| Compound | Space group | measured | Functional | Remark | Result |
|---|---|---|---|---|---|
| MnSn2 | I4/mcm | ordered moment = 2.33 μB (tetragonal, for Mn, 4.2 K) | r2SCAN | - | max. atomic moment 3.60 μ_B; net magnetization 0.00 T; magnitude of the spin polarisation of the Fermi-level density of states 0.00 %; energy change from FM to the most stable non-FM ordering -74 meV per magnetic atom |
| TbTiSi | P4/nmm | ordered moment = 8.5 μB (for Tb, 2 K, neutron powder diffraction) | r2SCAN | 4f moments left out | max. atomic moment 0.69 μ_B; net magnetization 0.08 T; magnitude of the spin polarisation of the Fermi-level density of states 28 %; energy change from FM to the most stable non-FM ordering 42 meV per magnetic atom |
| V2Sc2O7 | Fd-3m | - | r2SCAN | - | max. atomic moment 0.80 μ_B; net magnetization 0.21 T; energy change from FM to the most stable non-FM ordering 8 meV per magnetic atom |
| Mo7Li5N12 | C2/m | - | r2SCAN | the magnetic order is undecided | max. atomic moment 0.65 μ_B; net magnetization 0.05 T; magnitude of the spin polarisation of the Fermi-level density of states 41 %; energy change from FM to the most stable non-FM ordering 1.8 meV per magnetic atom |
| Ag3As2O7 | C2/c | - | r2SCAN | - | max. atomic moment 0.38 μ_B; net magnetization 0.00 T; energy change from FM to the most stable non-FM ordering -18 meV per magnetic atom |
| SnFe3 | R-3m | SnFe3 (D0_19, P63/mmc): ordered moment = 2.27 μB (for Fe, 77 K); SnFe3 (P63/mmc): saturation magnetisation = 1.48 T (300 K) | r2SCAN | - | max. atomic moment 2.84 μ_B; net magnetization 1.65 T; magnitude of the spin polarisation of the Fermi-level density of states 21 %; energy change from FM to the most stable non-FM ordering 88 meV per magnetic atom |
| FeAgO3 | Cmcm | - | r2SCAN+U | - | max. atomic moment 3.73 μ_B; net magnetization 0.00 T; energy change from FM to the most stable non-FM ordering -215.3 meV per magnetic atom |
| Cu12Ni6O | P2_1/m | - | r2SCAN | the magnetic order is undecided | max. atomic moment 0.83 μ_B; net magnetization 0.22 T; magnitude of the spin polarisation of the Fermi-level density of states 40 %; energy change from FM to the most stable non-FM ordering 0.0 meV per magnetic atom |